First-principles data

We ran GGA-PBEsol on LaYCoIn in Cmc21, no. 36 and found that its average volume per atom is 24.2 Å³ per atom.
When YSc2Hf3Ir6 in Immm, no. 71 is calculated with r2SCAN+SOC, the average volume per atom is 17.5 Å³ per atom.
When Au in Im-3m is calculated with r²SCAN, the average volume per atom is 17.6 Å³ per atom. Experiment gives Au (Fm-3m) a volume of 16.88 Å³/atom (293 K, diffraction).
We ran GGA-PBEsol on ordered Ba0.5Sr0.5Rh3Zn2 in P6/mmm, no. 191 and found that its average volume per atom is 17.3 Å³ per atom.
We ran GGA-PBEsol on Cd2HgSSeTe in C2, no. 5 (remark: doubtful: it relaxed to a cell whose proportions differ from the given one's by over 8%) and found that its average volume per atom is 29.1 Å³ per atom.
When La6AgIn5 in Cmmm, no. 65 is calculated with r²SCAN, the average volume per atom is 30.7 Å³ per atom.
We ran vdW-DF3-opt1 on RbKAuBr4 in Pmmm, no. 47 and found that its average volume per atom is 33.5 Å³ per atom.
When ZrSe in P63/mmc is calculated with HISS+SOC, the average volume per atom is 19.5 Å³ per atom.
When Cr3Si in Pm-3n is calculated with HISS, the average volume per atom is 10.8 Å³ per atom. Experiment gives Cr3Si (Pm-3n) a volume of 11.81 Å³/atom (diffraction).
When AgSbOS in P4/nmm, no. 129 is calculated with rev-vdW-DF2, the average volume per atom is 16.9 Å³ per atom.
When HfMo2O8 in C2/m, no. 12 is calculated with PET-MAD-S 1.6+D3(BJ) (machine-learned potential), the average volume per atom is 14.6 Å³ per atom.
When SnGe8C in Cm is calculated with r²SCAN, the average volume per atom is 21.4 Å³ per atom.